Computed values

rock-salt PbTe in Fm-3m
functional: PET-OMat-S (machine-learned potential)
V/N: 35.5 Å³ per atom
measured: volume = 33.73 Å³/atom (diffraction)

trigonal Ga₂NAs in P3m1
functional: DFT-r2SCAN
V/N: 16.7 Å³ per atom

orthorhombic Ge₂N₂O in Cmc2₁
functional: DFT-PBEsol
V/N: 13.9 Å³ per atom
measured: volume = 13.68 Å³/atom (diffraction)

orthorhombic MoTaWNb₂ in Amm2
functional: DFT-PBE
V/N: 17.1 Å³ per atom

K2HgO2 in I4/mmm
functional: PET-OMat-S (machine-learned potential)
V/N: 22.6 Å³ per atom
measured: volume = 21.42 Å³/atom (diffraction)

orthorhombic NbTiSi₄ in Pmma
functional: DFT-PBEsol
V/N: 14.3 Å³ per atom

monoclinic ordered Sc₀.₇₅In₀.₂₅N in C2/m
functional: DFT-PBE
V/N: 11.9 Å³ per atom

orthorhombic ZnCo₃Fe₂O₈ in Imm2
functional: DFT-PBEsol
V/N: 9.3 Å³ per atom

trigonal TiPBr in P3m1
functional: r2SCAN+D3(BJ)-ATM
V/N: 22.1 Å³ per atom

MnP-type nickel monosilicide
functional: PET-OMat-S (machine-learned potential)
V/N: 12.1 Å³ per atom
measured: volume = 12.15 Å³/atom (diffraction)

tetragonal Pd₆CoNi in P4/mmm
functional: SevenNet-l3i5 (machine-learned potential)
V/N: 14.6 Å³ per atom

smithsonite (zinc carbonate)
functional: PBE+D3(BJ)
V/N: 9.6 Å³ per atom
measured: volume = 9.39 Å³/atom (diffraction)